Calculated properties

1. AgBaF4 in I4/mcm, No. 140: r²SCAN formation energy -2.77 eV per atom
2. KAgBr3 in Pnma: HSEsol net magnetic moment 0.00 μB per atom
3. IrSeI in P21/c, No. 14, nonmagnetic calculation: optB86b-vdW volume 23.3 Å³ per atom
4. YPtCl7 in R3, No. 146: r²SCAN+D4 formation energy -1.50 eV per atom
5. CsLiSO4 in P63, No. 173, gap: HSE06, wavelength: 589, thickness: 500: an independent-particle absorption spectrum (r²SCAN, shifted to HSE06's gap) calculated height of the onset of absorption above the band gap 1.18 eV, spread of the onset of absorption between polarisations 0.07 eV, absorption coefficient at 589 nm 0.00 per μm, limiting solar efficiency of a film 500 nm thick 0.0 %, Abbe number 79.7
6. CsTlO2 in R-3m, No. 166: r²SCANh net magnetic moment 0.00 μB per atom
7. Ba2ReO4 in I4/mmm, No. 139: r²SCAN linear response, Monte Carlo Néel temperature by linear response 575 K
8. Ru2OsIr3Zn2 in P-6m2, No. 187: GGA-PBE net magnetic moment 0.00 μB per atom
9. Sr3GaP3 in Cmce: r²SCANh calculated band gap 1.50 eV
10. TlAu2(CN)3 in R3m, No. 160: r²SCAN density 5.98 g/cm³, cohesive energy 4.82 eV/atom
11. PdSc6I10 in P-1, No. 2: r²SCAN+rVV10 density 4.95 g/cm³, energy above competing phases 7 meV/atom, cohesive energy 3.86 eV/atom
12. NaLu3ZnO6 in R-3c, No. 167: r²SCANh net magnetic moment 0.00 μB per atom
13. K2TlAc3Se6 in P-3m1, No. 164: r²SCAN+rVV10 formation energy -1.94 eV per atom
14. Bi2Cd3O6 in P-1, No. 2: r²SCAN calculated band gap 1.77 eV
15. CoFeCrO4 in Imma: r²SCAN volume 10.2 Å³ per atom
16. BaFe4O7 in P312, No. 149: r²SCAN linear response, mean field mean-field Néel temperature by linear response 1362 K
17. MgTi4MnBi2 in I4/mcm, No. 140: r²SCAN net magnetic moment 0.00 μB per atom
18. Sr3IrN in Cmcm, No. 63, nonmagnetic calculation: r²SCAN volume 24.7 Å³ per atom
19. MnTe in P4/nmm, No. 129: r²SCAN net magnetic moment 0.00 μB per atom
20. ZnTe in R3m, No. 160: GGA-PBE formation energy -0.16 eV per atom [expt.: ZnTe (F-43m): formation enthalpy = -119.2 kJ/mol (experimental value from handbooks)]
21. CsIrS2 in R-3m, No. 166: r²SCAN formation energy -0.80 eV per atom
22. Li3PO2F4 in Ama2, No. 40: HSE formation energy -2.76 eV per atom
23. MnTc2O4 in Fd-3m, No. 227: r²SCAN+U net magnetic moment 0.14 μB per atom
24. KNaSe in Pnma, No. 62: r²SCAN+rVV10 net magnetic moment 0.00 μB per atom